Within r2SCAN+rVV10, RbHO [Cmc21] is found to have a computed band gap of 4.37 eV.
La2Mn2O3S2 [I4/mmm] was studied in r2SCAN (remark: doubtful), where its hole mass (harmonic mean over directions) equals 2.291 m_e.
Within PBEsol, TiZr2Zn [P4/mmm] (remark: doubtful: it relaxed to a cell whose proportions differ from the given one's by over 8%) is found to have a lowest optical phonon at the zone centre (negative if imaginary) of 120.6 cm⁻¹, a resistivity from phonons at 300 K (in the basal plane) of 40.65 μΩ cm, a resistivity from phonons at 300 K (along c) of 91.27 μΩ cm, an electron-phonon coupling constant λ of 0.754 and an electrons' mean free path at 300 K of 2.406 nm.
Within AM05, Mo2AsP [Pmc21] is found to have an energy of formation of -0.46 eV per atom.
Within HSE12s, Pt2Zn4AlSi [P-6m2] is found to have a computed band gap of 0.00 eV.
When InSb (F-43m) is measured, the highest zone-centre phonon is 179.5 cm⁻¹ (300 K, THz-TDS and far-FTIR reflectivity). wurtzite InSb was studied in SevenNet-0 (machine-learned potential) (remark: without LO-TO splitting), where its top optical phonon equals 154 cm⁻¹.
BiTl3Te4 [I4/mmm] was studied in HSEsol, where its density of states within about 0.2 eV of the Fermi level equals 0.470 states/eV per atom.
Within SevenNet-0 (machine-learned potential), Ag2ZrLaSb2 [P-3m1] is found to have an elastic constant C44 of 23.95 GPa, a Poisson's ratio (Hill average) of 0.422, a longitudinal speed of sound in a polycrystal of 3.617 km/s, a transverse speed of sound in a polycrystal of 1.330 km/s and an elastic Debye temperature of 155.4 K.
Within PBEsol, TlGaOs [I4mm] is found to have an energy of formation of 0.45 eV per atom.
Within PBEsol+DMFT, ZnMnSr2O2Se2 [Cm] (on the lattice of Sr2MnZnO2S2) is found to have a largest lasting moment of a d shell in the paramagnet of 4.744 μB and a largest instantaneous moment of a d shell of 4.771 μB.
Within PBEsol, RbZn4P2Bi [R-3m] is found to have a lowest optical phonon at the zone centre (negative if imaginary) of 25.06 cm⁻¹.
BaYNO [P4/mmm] was studied in LDA, where its volume equals 17.3 Å³ per atom.
Within optB88-vdW, CuIrW2 [Fmmm] is found to have a density of states within about 0.4 eV of the Fermi level of 0.930 states/eV per atom.
Within PET-OMat-S (machine-learned potential), ordered Sn0.25Si0.75 [P-6m2] (-0.5% uniaxial strain along [0001]) is found to have a mean lattice thermal conductivity at 300 K of 32.30 W/(m K), a lattice thermal conductivity across the c axis at 300 K of 38.76 W/(m K), a lattice thermal conductivity along the c axis at 300 K of 19.38 W/(m K) and a mean lattice thermal conductivity at 300 K with a single isotope of each element of 35.01 W/(m K).
Within PBEsol+DMFT, SnAgPd2 [P4/mmm] is found to have a largest lasting moment of a d shell in the paramagnet of 0.011 μB, a largest instantaneous moment of a d shell of 0.644 μB and a mass enhancement of the quasiparticles of 1.015.
Li2O [Fm-3m] (+4.5% uniaxial strain along [001], other dimensions held) was studied in PET-OMAD-S (machine-learned potential), where its energy relative to the unstrained cell equals 9.978 meV/atom and its uniaxial stress, positive in tension equals 8.760 GPa.
Within HSE06, Pd3PtNb2 [Pmm2] is found to have a density of states within about 0.2 eV of the Fermi level of 0.495 states/eV per atom.
Zn2CdSTe2 [I-4m2] was studied in TASK, where its computed band gap equals 2.08 eV.
Within MACE-MPA-0 (machine-learned potential), Au3In [Pmmn] (remark: without LO-TO splitting) is found to have a top optical phonon of 125 cm⁻¹.
Within BEEF-vdW, Au3Sc4 [R-3m] is found to have a density of states within about 0.2 eV of the Fermi level of 1.169 states/eV per atom.
Ti6Ga2BC [C2/m] was studied in WC, where its computed band gap equals 0.00 eV.
Cu2La2SbP [P-6m2] was studied in r2SCAN, where its density equals 6.858 g/cm³, its mean distance to the nearest neighbour equals 2.695 Å, its lattice constant a equals 4.231 Å, its lattice constant c equals 8.710 Å and its mean distance from the Cu site to its 3 nearest neighbours equals 2.443 Å.
MoTaN2 [P-6] was studied in MS0, where its computed band gap equals 0.00 eV.
ZnSr4 [Pm-3m] was studied in r2SCAN, where its lowest optical phonon at the zone centre (negative if imaginary) equals 38.75 cm⁻¹, its electron-phonon coupling constant λ equals 0.433 and its electrons' mean free path at 300 K equals 4.623 nm.
Within r2SCAN, orthorhombic BaSi2 (+0.5% uniaxial strain along [001]) is found to have an energy relative to the unstrained cell of 0.115 meV/atom and a uniaxial stress, positive in tension of 0.241 GPa.
Within r2SCAN, Rh2Cu3 [R-3m] is found to have a lattice constant a of 2.630 Å, a lattice constant c of 31.46 Å, a density of 10.48 g/cm³, a mean distance to the nearest neighbour of 2.558 Å, a shortest distance from Rh to its first shell of neighbours of 2.627 Å and a longest distance from Rh to its first shell of neighbours of 2.673 Å.
Within mBEEF, K2Rb2SeS [Pmn21] is found to have a hole mass (harmonic mean over directions) of 2.040 m_e and an energy of mixing from RbKS and RbKSe in the Pnma structure of 3.040 meV/atom.
SnTlSe3 [P-31m] was studied in rVV10, where its bulk modulus equals 28 GPa.
Within SCAN+rVV10, SnHfSe2Te2 [P-3m1] is found to have a volume of 29.1 Å³ per atom.
Within PBEsol+D3(BJ), In3ZnAsTe4 [P1] is found to have a hole mass (harmonic mean over directions) of 0.142 m_e.
ZnPt3V2 [P4/mmm] (-0.75% uniaxial strain along [001]) was studied in HSE06 (remark: without LO-TO splitting), where its top optical phonon equals 314 cm⁻¹.
Zn4CdS3Te2 [Imm2] was studied in r2SCAN (remark: without LO-TO splitting), where its top optical phonon equals 298 cm⁻¹.